Simulation summary

TbBr (R-3m) by r2SCAN+rVV10 -> volume 30.2 Å³ per atom
ScSbS3 (#11) by HSE06 -> volume 25.2 Å³ per atom
Mg2SbN (#194) by r2SCAN -> volume 16.6 Å³ per atom
LaNi2Al3 (#191) by r2SCAN -> volume 16.8 Å³ per atom [experiment: LaNi2Al3 (Cmcm): volume 17.06 Å³/atom (diffraction)]